HfCo3 [#221] (in the HfIr3 lattice) was studied in r2SCAN, where its average nearest-neighbor distance ⟨d_NN⟩ equals 2.787 Å and its mean distance d_avg of the 12 nearest atoms from the Co site equals 2.787 Å. Ca4PbTe5 [#139] ([100]–[001] shear strain: +3.6%) was studied in HSE06, where its average nearest-neighbor distance ⟨d_NN⟩ equals 3.192 Å, its minimum first-shell distance around Ca equals 3.181 Å and its first-shell Ca bond distance (max.) equals 3.225 Å. Ta2Si3C5 [#156] (-0.75% [0001] uniaxial strain) was studied in r2SCAN, where its average volume per atom equals 11.8 Å³ per atom. Within PBEsol, CdHg4STe4 [Imm2] is found to have a ΔH_f of -0.20 eV per atom. Within HSE06, KCaAs [P4/nmm] is found to have a theoretical E_g of 2.06 eV. Within r2SCAN, ordered Sr1.5Ca0.5Ga [#123] is found to have a phonon resistivity ρ_ph perpendicular to c at T = 300 K of 45.31 μΩ cm, a c-axis resistivity due to electron-phonon scattering at 300 K of 49.68 μΩ cm, an electron-phonon mass enhancement parameter λ of 0.459 and a 300 K electron mean free path of 5.904 nm. Within PBEsol, Ti2NbAl3 [P-6m2] is found to have a ΔH_f of -0.23 eV per atom. Ba5AsP7 [#8] was studied in evGW0@r2SCAN, where its theoretical minimum direct band gap equals 1.826 eV. Within PET-OMAD-S (machine-learned potential), La3YLu2Sb3Bi3 [#8] is found to have a highest Gamma-point phonon wavenumber of the calculated cell of 142.4 cm⁻¹. Within r2SCAN, CuRh2 [#164] is found to have a phonon resistivity ρ_ph perpendicular to c at T = 300 K of 6.812 μΩ cm, a c-axis resistivity due to electron-phonon scattering at 300 K of 7.123 μΩ cm, an electron-phonon mass enhancement parameter λ of 0.273 and a 300 K electron mean free path of 9.110 nm. LiLu2NbO6 [R3] was studied in PBEsol, where its single-crystal elastic constant C33 equals 73.75 GPa, its single-crystal elastic constant C44 equals 52.28 GPa, its ν_VRH equals 0.201, its longitudinal acoustic velocity (polycrystalline average) equals 4.447 km s⁻¹, its transverse elastic wave velocity in the polycrystal equals 2.721 km s⁻¹ and its Θ_D (elastic) equals 385.9 K. Fe2NiPb [#216] was studied in r2SCAN (remark: without LO-TO splitting), where its highest optical phonon frequency at Γ equals 216 cm⁻¹. Ga5AlP4Sb2 [#25] was studied in PBEsol, where its longitudinal acoustic velocity (polycrystalline average) equals 5.327 km s⁻¹, its transverse elastic wave velocity in the polycrystal equals 3.070 km s⁻¹ and its Θ_D (elastic) equals 358.4 K. Within BLYP, LaNi2As2 [I4/mmm] (-0.75% biaxial strain in the (001) plane) is found to have a density of electronic states g(E) within roughly 0.2 eV on either side of the Fermi level of 0.559 states/eV per atom. AlGaV2O8 [C2/m] was studied in PBEsol+U, where its theoretical E_g equals 3.12 eV. Within SevenNet-0 (machine-learned potential), B1 CrC is found to have a highest Gamma-point phonon wavenumber of the calculated cell of 333.8 cm⁻¹. Within PBEsol, TbAgTe2 [P-421m] is found to have an average volume per atom of 28.5 Å³ per atom. Within HSE06, Mo3Si4C7 [#160] is found to have a ΔH_f of 0.18 eV per atom. Within HSE06, In3PAs2 [#186] is found to have a theoretical E_g of 0.69 eV. Experiment gives In3PAs2 (alloy, F-43m) a band gap of 0.7 eV (0 K, transmission edge and photoluminescence). Sc3Pd2Au [P4/mmm] was studied in r2SCAN, where its density of electronic states g(E) within roughly 0.2 eV on either side of the Fermi level equals 0.640 states/eV per atom, its Drude plasma energy ħω_p averaged over directions equals 6.089 eV, its Drude plasma frequency for light polarized in the basal plane equals 6.261 eV, its free-carrier plasma energy in the c direction equals 5.730 eV, its directionally averaged resistivity–mean free path product equals 8.686 10⁻¹⁶ Ω m² and its (ρλ)_ab equals 8.319 10⁻¹⁶ Ω m². Within r2SCAN, LaYBi2 [#166] is found to have a ΔH_f of -1.22 eV per atom. Within r2SCAN, Ni2AuAg [Fm-3m] (on the lattice of Ni2AuSn) is found to have a net magnetization of 0.22 μB/atom. Within GAM, BeHgCdTe3 [#44] is found to have a ΔH_f of -0.02 eV per atom. ScInSe2O6F2 [#6] was studied in PBEsol, where its low-frequency dielectric constant equals 9.7. CaScZn4 [#47] (under biaxial strain of +2% in the (001) plane, other dimensions fixed) was studied in HSE06, where its density of electronic states g(E) within roughly 0.2 eV on either side of the Fermi level equals 0.469 states/eV per atom, its strain energy equals 6.465 meV/atom and its average in-plane stress (σ_xx + σ_yy)/2 (tensile > 0) equals 2.516 GPa. MoCu2 [#139] was studied in PBEsol, where its density of electronic states g(E) within roughly 0.2 eV on either side of the Fermi level equals 0.617 states/eV per atom, its average Fermi velocity equals 5.402 10⁵ m/s, its Voigt–Reuss–Hill shear modulus equals 72.48 GPa, its Young's modulus (Voigt–Reuss–Hill average) equals 194.5 GPa, its single-crystal elastic constant C11 equals 304.8 GPa and its single-crystal elastic constant C12 equals 143.6 GPa. Within HSE06, RuSn2 [#140] (under biaxial strain of +1.6% in the (100) plane, other dimensions fixed) is found to have a density of electronic states g(E) within roughly 0.2 eV on either side of the Fermi level of 0.472 states/eV per atom, a strain energy of 9.699 meV/atom and an average in-plane stress (σ_xx + σ_yy)/2 (tensile > 0) of 4.849 GPa. WCo [#51] was studied in PBEsol, where its density of electronic states g(E) within roughly 0.2 eV on either side of the Fermi level equals 0.852 states/eV per atom and its average Fermi velocity equals 3.812 10⁵ m/s. Sc3RuPt2 [#123] was studied in vdW-DF2, where its density of electronic states g(E) within roughly 0.2 eV on either side of the Fermi level equals 0.550 states/eV per atom. Within PET-MAD-S 1.6+D3(BJ) (machine-learned potential), Ca3SeC3 [#187] (biaxially strained by +1% in the (0001) plane) is found to have an average volume per atom of 19.0 Å³ per atom. Within r2SCAN, LaVO4 [I41/a] (remark: without LO-TO splitting) is found to have a highest optical phonon frequency at Γ of 851 cm⁻¹. In experiments on LaVO4 (P21/c), the highest zone-centre phonon is 882 cm⁻¹ (single crystal, polarized Raman). Within r2SCAN, In3Au4Sn [#229] is found to have a density of electronic states g(E) within roughly 0.2 eV on either side of the Fermi level of 0.362 states/eV per atom.